Computed values

| crystal | symmetry | system | method | remark | calculated direct gap E_g,dir [eV] | measured |
|---|---|---|---|---|---|---|
| TaNbO₅(010) slab | P2₁/m, #11 | 5.7 Å thick layer | HSE06@PBE | - | 4.586 | - |
| Al₂NP(112̄0) slab | R3m, #160 | 6.9 Å thick layer | HSE06 hybrid DFT | - | 2.202 | - |
| SnO | Pmn2₁, #31 | free-standing 2D crystal, 3 layers thick | HSE06@PBE | - | 2.863 | bulk SnO (P4/nmm): smallest direct gap 2.27 eV |
| BN | P6̄m2, #187 | free-standing 2D crystal, 1 ML | GLLB-SC | - | 7.892 | BN (hexagonal (h-BN), P63/mmc): smallest direct gap 6.4 eV (film, 300 K, photocurrent spectroscopy) |
| PbGeSSe | Pmn2₁, #31 | - | HSE06 hybrid DFT | doubtful: the step to a band edge, which was taken from another method's bands, may not hold here | 0.704 | - |
| InGa₂P₃ | Cmc2₁, #36 | - | DFT-LDA | - | 0.930 | - |
| BiSbSeTe₂ | P2/m, #10 | free-standing 2D crystal, 2 layers thick | r2SCAN+D3(BJ) | - | 0.698 | - |
| InGaAlAs3 | Imm2 | (010) surface, 8.3 Å film | GGA-PBE | - | 1.106 | - |
| ordered Ca₀.₅Sr₀.₅O₂(100) slab | I422, #97 | 7.3 Å thick layer | PBE0@PBE | - | 4.648 | - |
| YScAlN₃(112̄0) slab | P3m1, #156 | 8.0 Å thick layer | GGA-PBEsol | - | 0.936 | - |
| B1 AlN(001) slab | - | 8.1 Å thick layer | PBE0@PBE | - | 5.116 | AlN (F-43m): smallest direct gap 5.93 eV (film, spectroscopic ellipsometry) |
| wurtzite InAs(101̄0) slab | P6₃mc, #186 | 14.9 Å thick layer | GGA-PBEsol | - | 0.409 | InAs (wurtzite, P63mc): band gap 0.48 eV (nanostructure, 10 K, polarized photocurrent spectroscopy) |
| Tl₂O | R3̄m, #166 | free-standing 2D crystal, 4 layers thick | GGA-PBEsol | - | 0.778 | - |
| ordered In₀.₅Ga₀.₅N(100) slab | Pmn2₁, #31 | 10.2 Å thick layer | GGA-PBEsol | - | 0.790 | In0.5Ga0.5N (alloy, wurtzite, P63mc): band gap 1.75 eV (film, 295 K, optical absorption) |
| ordered In₀.₂Ga₀.₄Al₀.₄P(112̄0) slab | R3m, #160 | 5.9 Å thick layer | vdW-DF2 | - | 0.732 | - |
| SnPtS₄ | P2/m, #10 | free-standing 2D crystal, 2 layers thick | GGA-PBEsol | - | 1.343 | - |
| RbGaF₄ | I4̄m2, #119 | - | HSE06@PBE | - | 7.635 | - |
| TiO₂(010) slab | Pnma, #62 | 3.7 Å thick layer | GGA-PBEsol | - | 3.704 | bulk TiO2 (anatase, I41/amd): smallest direct gap 3.98 eV (experiment quoted from earlier work) |
| ordered Ga₀.₅Al₀.₅N | P3m1, #156 | - | HSE06@PBE | - | 4.198 | - |
| orthorhombic Sb₂Se₃ | Pnma, #62 | free-standing 2D crystal, 2 layers thick | HSE06@PBE | - | 1.381 | bulk Sb2Se3 (Pnma): smallest direct gap 1.22 eV |
| Pb5S4Se | Immm | - | HSE06@PBE | - | 0.815 | - |
| SnSb₂S₂Te₂ | R3m, #160 | free-standing 2D crystal, 1 ML | r2SCAN+rVV10 | - | 0.538 | - |
| wurtzite SiGe | P63mc | (10-10) surface, 6.8 Å film, hydrogen-capped | GGA-PBEsol | - | 0.990 | - |
| ordered Sn₀.₅Ge₀.₅Te(010) slab | Cm, #8 | 8.6 Å thick layer | revPBE | - | 0.952 | - |
| Al₃Ga₃As₄Sb₂(010) slab | Cm, #8 | 18.8 Å thick layer | RPBE | - | 0.791 | - |
| LuTaO4 | Pc | (010) surface, 15.1 Å film | revPBE | - | 3.819 | - |
| Sc3InAlN5 | I4mm | (110) surface, 6.7 Å film | GGA-PBEsol | - | 0.957 | - |
| ordered GaP₀.₄As₀.₆ | Imm2, #44 | - | r2SCAN meta-GGA | - | 1.403 | GaP0.4As0.6 (alloy, F-43m): band gap 1.91 eV (300 K) |
| Pb2SSe | P3m1 | - | optB88-vdW | doubtful: the gap is so narrow that the bands may be crossed or inverted | 0.370 | PbS0.5Se0.5 (alloy, Fm-3m): band gap 0.33 eV (300 K) |
| CdBe4Se5 | I-4m2 | - | GGA-PBEsol | - | 2.224 | - |
| ScCuTe₂(112̄0) slab | P3m1, #156 | 4.2 Å thick layer | GGA-PBE | - | 1.090 | - |
| hexagonal La₂O₃(101̄1) slab | - | 8.9 Å thick layer | vdW-DF2 | - | 1.541 | La2O3 (C-form, Ia-3): optical gap 5.6 eV (film, onset of strong absorption, UV absorption edge) |